Calculated properties

compound & space group & case & functional & result & lab value \\
\hline
(11-1)-oriented HgCu$_2$GeTe$_2$S$_2$ surface & C2 & - & r2SCAN+rVV10 & surface energy 0.5 J/m² & - \\
ZnEr$_2$S$_4$ & Fd-3m & - & r2SCAN+rVV10 & volume 23 Å³ per atom & - \\
(112)-oriented CdPd$_3$ surface & I4/mmm & - & r²SCAN & surface energy 1.3 J/m² & - \\
(210)-oriented Mg$_3$CaO$_4$ surface & Pm-3m & - & r2SCAN+rVV10 & surface energy 1.4 J/m² & - \\
(01-12)-oriented PtCoO$_2$ delafossite surface & - & spin polarization neglected & r²SCAN & surface energy 1.6 J/m² & - \\
TaAg$_7$S$_6$ & Pc & - & r2SCANh & volume 21 Å³ per atom & volume = 20.77 Å³/atom (diffraction) \\
Gd2Pt2Cd & P4/mbm & - & r²SCAN & density 12.12 g/cm³; energy above competing phases 6 meV/atom; cohesive energy 5.15 eV/atom; states at Fermi level 0.67 per eV per atom & - \\
Pd$_2$Tc & Immm & - & r²SCAN & formation energy 0.1 eV per atom & - \\
MoCu$_2$O$_4$ & I4$_1$/amd & - & HSE & formation energy -1.3 eV per atom & - \\
K$_2$Cs$_2$TeO$_5$ & P4$_2$/mnm & - & r2SCANh & formation energy -1.6 eV per atom & - \\
Sr2CuAl7 & P-4m2 & - & r²SCAN & volume 21 Å³ per atom & - \\
Al₄NiNd & Cmcm & - & r2SCAN, from the Fermi surface & mean plasma frequency 4.18 eV & - \\
ErCoGa & Pnma & - & r2SCAN+rVV10 & bulk modulus 89 GPa & - \\
double perovskite NbYSr$_2$O$_6$ & - & - & HSE & computed band gap 4.9 eV & band gap = 3.9 eV (powder, diffuse reflectance) \\
(010)-oriented BaSi2-type BaGe$_2$ surface & - & - & r²SCAN & surface energy 0.5 J/m² & - \\
Hf3IrN & Cmcm & neutral N vacancy, N-rich & r²SCAN & formation energy 4.5 eV & - \\